Computed values

formula; symmetry; case; theory; V/N [Å3/atom]; measured
Ga3PAs2; #156; +1% biaxial strain parallel to (0001); GFN1-xTB (tight binding); 23.8; -
ScAlO3; #155; -; r2SCAN; 10.1; ScAlO3 (Pnma): volume 9.30 Å³/atom (283 K, diffraction)
Bi6Te5Se; #156; -1% strain applied along the [1-100] axis; GFN1-xTB (tight binding); 30.0; -
TlAlSb2; P-4m2; -; r2SCAN; 33.1; -
Ga6P2As3Sb; #8; -; PBEsol; 22.6; -
ZrGeO4; P21/c; -; PBE; 11.4; ZrGeO4 (I41/a): volume 10.41 Å³/atom (diffraction)
Mg5Cd2O7; C2/m; -3% biaxial strain in the (001) plane; PET-OMat-S (machine-learned potential); 10.5; -
ordered Sn0.25Si0.25Ge0.5; #160; -; GFN1-xTB (tight binding); 25.5; -
CoNiSi2; #123; -; PBE; 11.0; -
Al3NPAs; P3m1; -; PBE; 18.0; -
NaLiIn2Te2; P-3m1; -; PBE; 30.2; -
ScInN2; C2/m; +0.75% biaxial strain in the (001) plane; LDA; 11.7; -
ordered Ta3Ge0.5Si0.5; #200; +2% biaxial strain parallel to (001); PBEsol; 17.0; -
AgAu3Cu2Sn2; #6; -1.5% biaxial strain parallel to (001); PET-MAD-S 1.6 (machine-learned potential); 18.0; -
Ti2SiGe; Pmmm; -3% biaxial strain in the (001) plane; PET-MAD-S 1.6 (machine-learned potential); 14.7; -
CoPdNi; #156; -; PBE; 12.6; -